* orthorhombic potassium metaphosphate (KPO3) in Pnma, No. 62: r2SCAN total magnetic moment per atom 0.00 Bohr magnetons per atom
* rhombohedral Gd2LuPt2 in R-3, No. 148: r2SCAN atomic volume 24.2 Å³/atom
* hexagonal silica (SiO2) in P63/mmc, No. 194: r2SCAN density 1.58 g/cm^3, energy above the lowest-energy combination of other phases 42 meV/atom, cohesive energy (E_coh) 6.43 eV atom⁻¹ [observed: SiO2 (phase not stated): density 2.6 g/cm³ (not fused silica), cohesive energy 1861.3 kJ/mol (atomization enthalpy from thermochemical formation enthalpies)]
* tetragonal Ag2NaS4Ta in I-42m, No. 121: r²SCAN+rVV10 atomic volume 24.1 Å³/atom
* Nd2BeSb4 in P-4m2: r²SCAN+rVV10 atomic volume 26.1 Å³/atom
* Ra4CrSe5 in P4/nmm: r²SCAN+rVV10 (remark: the magnetic order is undecided) total magnetic moment per atom 0.40 Bohr magnetons per atom
* spinel CoFe2O4 in Fd-3m: r2SCAN density 5.29 g/cm^3, energy above the lowest-energy combination of other phases 30 meV/atom, cohesive energy (E_coh) 5.15 eV atom⁻¹, density of states at the Fermi energy 0.27 per eV per atom [observed: density 5.29 g/cm³ (spinel, X-ray density)]
* cubic As3BaNi3 in Pm-3n, No. 223: PBE formation enthalpy -0.50 eV atom⁻¹
* hexagonal BaHg6La2 in P6/mmm, No. 191: r2SCAN incompressibility 48 GPa
* rhombohedral Cd4La3Mg4 in R-3m, No. 166: r2SCAN formation enthalpy -0.29 eV atom⁻¹
* orthorhombic GePdS in Pmn21, No. 31: r²SCAN+rVV10 incompressibility 122 GPa
* CsYCdTe3 in R3m, compare: structure: RPBE against the same structure E − E_ref (RPBE, ref: lower-energy structure in the trial report) 40 meV/atom
* tetragonal Cl3Cs4 in P4/mmm, No. 123: PBE atomic volume 52.1 Å³/atom
* trigonal I2PtY2 in P-3m1, No. 164: PBE atomic volume 34.9 Å³/atom
* Cr2F5 in P-1: r²SCAN+U atomic volume 14.1 Å³/atom [observed: Cr2F5 (C2/c): volume 12.87 Å³/atom (diffraction)]
* monoclinic F7LiNiV in C2, No. 5, element: Li: PBE+U average binding energy of the Li atoms 4.83 eV atom⁻¹, average voltage for full Li extraction 4.83 V, ΔV/V0 on Li insertion (V0 = volume of the Li-free host) -8.9 %
* tetragonal BiCeY in I4/mmm, No. 139: PBE formation enthalpy -0.67 eV atom⁻¹
* monoclinic InRb3S3 in C2/m, No. 12: r²SCAN+rVV10 formation enthalpy -1.28 eV atom⁻¹
* orthorhombic LaYO3 in Pnma: HSE06 calculated Eg 6.34 eV
* Ag2BaGeS4 in I-42m: HSE06 calculated Eg (direct) 2.16 eV
* orthorhombic Cu2LuS4Sc in Pmc21, No. 26: HSE06 calculated Eg (direct) 2.00 eV
* hexagonal NaSbSr in P-62m, No. 189: BEEF-vdW formation enthalpy -0.85 eV atom⁻¹
* hexagonal MnMoP2 in P63/mmc, No. 194, no spin: r2SCAN shear modulus of elasticity 101 GPa, Young's modulus of elasticity 262 GPa
* tetragonal Cd2GaKTe4 in I-4, No. 82: r2SCAN atomic volume 37.5 Å³/atom
* orthorhombic Ca4CdSb4 in Cmce, No. 64: r²SCAN+rVV10 atomic volume 29.2 Å³/atom
* monoclinic AuMn3O6 in P2/m, No. 10: r²SCAN+U atomic volume 12.2 Å³/atom
* tetragonal gadolinium oxyhydroxide (GdO(OH)) in P4/nmm, No. 129: r2SCAN formation enthalpy -2.65 eV atom⁻¹
* trigonal CaHgI3 in P-31m, No. 162: HSE06 calculated Eg (direct) 1.39 eV
* orthorhombic Au5K3Tl in Imma, No. 74: PBE atomic volume 27.6 Å³/atom [observed: volume 25.82 Å³/atom (293 K, diffraction)]
* trigonal Cd2CsSe4Y in P3m1, No. 156: HSE06 calculated Eg 2.28 eV
* trigonal Ni5O12W2 in P-31m, No. 162: r²SCAN+U formation enthalpy -1.56 eV atom⁻¹
* rhombohedral barium hexafluorosilicate (BaSiF6) in R-3m, No. 166: r²SCAN0 total magnetic moment per atom 0.00 Bohr magnetons per atom